First-principles data

Q: What does DFT (PBE) give for Mg6HgTe7 [R3m]?
A: The V/N is 34.8 Å³ per atom.

Task: estimate the DFT (r2SCAN) result for defect chalcopyrite ZnGa2Se4 (+2% biaxial strain in (001), no Poisson relaxation).
Answer: CBM effective mass 0.16 m₀

Q: What does DFT (r2SCAN) give for SrGa2TiO6 [R32]?
A: The formation energy from the elements is -2.46 eV/atom.

Q: What does DFT (PBE) give for Ge2SeTe [R-3m] (at 0.5 GPa)?
A: The ΔV/V is -0.923 %.

Q: What does DFT (PBE) give for cubic SrTiO3 [Pm-3m]?
A: The V/N is 12.3 Å³ per atom.
Experimentally, it has a volume of 11.91 Å³/atom (diffraction).

Task: estimate the DFT (r2SCAN) result for HfTaPd2Si4 [Pm] ((100) in-plane biaxial strain of -1%).
Answer: electronic density of states near the Fermi level (within about 0.2 eV) 0.303 states/eV per atom, elastic strain energy 2.402 meV/atom and mean in-plane stress (negative in compression) -2.414 GPa

Task: estimate the PBE+D3(BJ) result for Al5As2Sb3 [I-4m2] ((001) in-plane biaxial strain of +1.5%) (remark: without LO-TO splitting).
Answer: highest-frequency Γ mode without LO–TO splitting 352 cm⁻¹

Task: estimate the DFT (PBE) result for Mg3S2Se [P3m1].
Answer: V/N 24.3 Å³ per atom